Simulation summary

Compound & Symmetry & System & Method & Remark & Result & experiment \\
\hline
hafnium disulfide (HfS$_2$) & - & 2D sheet & HSE06 hybrid DFT & - & theoretical minimum direct energy gap 3.017 eV & - \\
Mo3ReS6Se2 & P3m1 & +3% shear strain between [1-100] and [11-20] & DFT-LDA & - & theoretical VBM–CBM gap 0.00 eV & - \\
ZnPb & Pmma & - & GGA-PBE & - & D(E) averaged from about 0.2 eV below to about 0.2 eV above E$_F$ 0.422 states/eV per atom; avg. Fermi velocity v$_F$ 10.60 10⁵ m/s & - \\
GeSi3 & P3m1 & - & PET-OMAD-S (machine-learned potential) & without LO-TO splitting & ω$_{max}$(Γ) 484 1/cm & Si0.75Ge0.25 (diamond-type random alloy, Fd-3m): highest zone-centre phonon = 502 cm⁻¹ (film, 300 K, Raman scattering) \\
Fe6 Na1 O8 Y1 & #148 & - & PBE+U & - & maximum local spin moment 3.730 μB & - \\
Ba1 Cs1 Mn1 O3 & #64 & - & r2SCAN meta-GGA & - & magnetization M 0.67 μ_B/atom & - \\
O4 Si1 Sn1 & #9 & -1.5% uniaxial strain along [100] & GGA-PBE & - & longest Si bond length in the first coordination shell 1.639 Å; avg. transverse strain ε$_T$ 0.789 % & - \\
Ga8 S7 Se1 & #156 & at 2 GPa & HSE06@PBE & - & theoretical VBM–CBM gap 1.97 eV & - \\